tetragonal AsBiGaIn in P4̄m2, #115 by hybrid DFT (HSE06) → density of states N(E) averaged over approximately EF ± 0.2 eV 0.021 states/eV per atom, shear modulus (VRH average) 26.65 GPa, Young's modulus (Voigt–Reuss–Hill average) 67.69 GPa, elastic modulus C11 90.00 GPa, elastic modulus C12 19.92 GPa, elastic modulus C13 36.26 GPa
orthorhombic AsNbPTa in Pmm2, #25 by SevenNet-l3i5 (machine-learned potential) → lowest zone-center optical phonon frequency (negative if imaginary) 62.62 1/cm
tetragonal IrNi₄ in I4/m, #87 by DFT (PBEsol) → transverse acoustic velocity vT in polycrystalline form 2.967 km s⁻¹, ΘD (elastic) 442.3 K
tetragonal Ba₄C₂CuLiO₁₀ in I4̄2m, #121, +1.5% axial strain along [100] at fixed cross-section by M06-2X → calculated minimum direct band gap 6.518 eV
monoclinic NbO₈Sc₂Ta in P2, #3 by r2SCAN+D3(BJ) (remark: doubtful) → harmonic average of the effective mass of holes over crystal directions 2.546 m₀
cubic CuNiTe in F4̄3m, #216, (001) biaxial strain, ε = -3% by DFT (PBEsol) → density of states N(E) averaged over approximately EF ± 0.2 eV 0.494 states/eV per atom, average electron speed at the Fermi level 5.893 10⁵ m/s, strain energy per atom 7.940 meV/atom, ⟨σ∥⟩ (tension positive) -2.204 GPa
hexagonal MgPt₂ in P6̄2m, #189 by DFT (r2SCAN) → ρλ product along [001] 14.07 10⁻¹⁶ Ω m²
orthorhombic Fe₅Sn in Cmmm, #65 by PET-OMat-S (machine-learned potential) → formation energy from the elements 0.09 eV/atom
ilmenite-type ZnSnO3 in R-3 by DFT (r2SCAN) → cell volume per atom 11.4 Å3/atom
trigonal Y₂S₃ (yttrium sesquisulfide) in P3̄m1, #164 by HSE06+D3(BJ) → cell volume per atom 23.9 Å3/atom; vs measured: Y2S3 (P21/m): volume = 23.57 Å³/atom (293 K, diffraction)
In2S in R-3m by DFT (r2SCAN) → cell parameter a 3.938 Å, c 33.85 Å, density ρ 5.734 g/cc, nearest-neighbor distance averaged over all atoms 2.815 Å; vs measured: In2S (phase not stated): density = 5.87 g/cm³
tetragonal NaAlO₂ (sodium metaaluminate) in I4̄2d, #122 by hybrid DFT (HSE06) → cell volume per atom 12.2 Å3/atom
CdZn3W4O16 in P2, on the lattice of MgZn3W4O16 by CAM-B3LYP → calculated energy band gap 7.45 eV
monoclinic As₂Ga₃In₃P₂Sb₂ in Cm, #8 by DFT (r2SCAN) → calculated energy band gap 0.25 eV
lithium niobate-type magnesium metatitanate by PET-OMAD-S+D3(BJ) (machine-learned potential) → shear modulus (VRH average) 84.67 GPa, Young's modulus (Voigt–Reuss–Hill average) 219.4 GPa, elastic modulus C11 322.3 GPa, elastic modulus C12 139.2 GPa, elastic modulus C13 106.8 GPa, elastic modulus C33 272.3 GPa
face-centered tetragonal indium by DFT (PBEsol) → density of states N(E) averaged over approximately EF ± 0.2 eV 0.410 states/eV per atom, average electron speed at the Fermi level 16.08 10⁵ m/s, direction-averaged ωp 10.56 eV, free-carrier plasma energy in the ab plane 10.53 eV, c-axis Drude plasma frequency 10.64 eV, directionally averaged resistivity–mean free path product 7.201 10⁻¹⁶ Ω m²; vs measured: plasma energy = 10.9 eV (unrestricted Drude plus two-Lorentz fit)
tetragonal AgAuTa₂Zr₂ in P4mm, #99 by PET-OMAD-S (machine-learned potential) → cell volume per atom 18.6 Å3/atom
cubic MoNbTa₂ in Fm3̄m, #225 by rev-vdW-DF2 (remark: without LO-TO splitting) → highest phonon wavenumber at q = 0 (without LO–TO splitting) 217 1/cm
tetragonal BaCu₂S₄Si in I4̄2m, #121 by DFT (PBEsol) (remark: doubtful) → average electronic part of the relative permittivity 7.518, static refractive index n(0) averaged over directions 2.742
orthorhombic Br₂Cl₂Cs₂I₂Sn in Fmmm, #69 by DFT (PBEsol) (remark: doubtful) → average electronic part of the relative permittivity 3.843, static refractive index n(0) averaged over directions 1.960
tetragonal ordered HgS₀.₈Te₀.₂ in I4̄, #82 by hybrid DFT (HSE06) → calculated energy band gap 0.23 eV
orthorhombic MoTa₃ in Immm, #71, under 8 GPa by PET-OMAD-S (machine-learned potential) → cell volume per atom 16.4 Å3/atom
MgZnSi2Sb3P in P1, -1.6% uniaxial strain along [001] by PET-MAD-S 1.6+D3(BJ) (machine-learned potential) (remark: without LO-TO splitting) → highest phonon wavenumber at q = 0 (without LO–TO splitting) 445 1/cm
rhombohedral LiO₆Pb₂Sc in R3, #146, uniaxially strained by +0.8% along [112̄0] by DD-RSH-CAM+SOC → calculated minimum direct band gap 2.843 eV